With r2SCAN+rVV10, we obtain for Ag2SnTe3 (Cc) a mean atomic volume of 33 Å3/atom.
With r2SCANh, we obtain for SnAgLa$_3$S$_7$ (P6$_3$) a calculated E$_g$ of 3.0 eV.
With r2SCAN, we obtain for Mn2BeB2 (Cmcm) a density ρ of 5.45 g/cm³, a decomposition energy (negative if stable) of 179 meV per atom, an energy of cohesion of 4.75 eV atom⁻¹ and a DOS at E$_F$ of 0.33 per eV per atom.
Calculations on LuOCl (lutetium oxychloride) (R$\bar{3}$m) with r2SCAN yield a formation energy from the elements of -3.4 eV atom⁻¹. Experiment gives it a formation enthalpy of -976.9 kJ/mol, or -3.375 eV/atom (powder, average of published experimental values).
Calculations on SnSc$_2$K$_2$S$_6$ (P$\bar{3}$1m) with PBE yield a total magnetic moment per atom of 0.0 Bohr magnetons per atom.
With RPBE, we obtain for 2H-cesium nickel fluoride (compare: structure) a volume calculated with the RPBE functional of 20.64 Å3/atom, a RPBE enthalpy of formation ΔH$_f$ at 0 K of -2.114 eV atom⁻¹ and a maximum local magnetic moment (RPBE) of 1.65 μ_B. As measured, it has a volume of 17.60 Å³/atom (diffraction).
Calculations on CoTiI5 (Cmme) with r2SCAN+U+rVV10 yield a formation energy from the elements of -0.6 eV atom⁻¹.
Calculations on Cs9Ni8O17 (Imm2) with HSE06 yield an electronic band gap at the HSE06 level of 3.12 eV.
Calculations on Cl$_2$O (dichlorine monoxide) (I4$_1$/amd) with r2SCAN+D4 yield a density ρ of 2.22 g/cm³.
With r2SCAN, we obtain for BaC$_4$O$_4$ (barium squarate) (I4/mcm) a density ρ of 3.29 g/cm³, a decomposition energy (negative if stable) of 320 meV per atom and an energy of cohesion of 6.14 eV atom⁻¹.
Calculations on SnMnTi (P4/nmm) with r2SCAN yield a total magnetic moment per atom of 1.0 Bohr magnetons per atom.
Calculations on CdPbNa$_2$S$_4$ (I$\bar{4}$) with r2SCAN yield a calculated E$_g$ of 1.5 eV.
With PBE, we obtain for Pt$_5$Lu$_3$Si (P$\bar{6}$2m) a mean atomic volume of 18 Å3/atom.
Calculations on PtV (P4/mmm) with PBE yield an elastic shear modulus of 142 GPa and a modulus of elasticity of 357 GPa.
With r2SCAN+rVV10, we obtain for GeP$_2$S (Pmn2$_1$) a total magnetic moment per atom of 0.0 Bohr magnetons per atom.
With r2SCAN, we obtain for Li$_4$Fe$_5$P$_6$O$_{24}$ (P$\bar{1}$) (element: Li) an average binding energy of the Li atoms of 4.50 eV atom⁻¹, a mean deinsertion voltage from the starting composition to the Li-free host of 4.50 V, a ΔV/V$_0$ on Li insertion (V$_0$ = volume of the Li-free host) of 5.7 %, a ΔE vs. competing phases (all Li extracted) of 88 meV per atom and a V$_{avg}$ for complete Li removal of 4.50 V.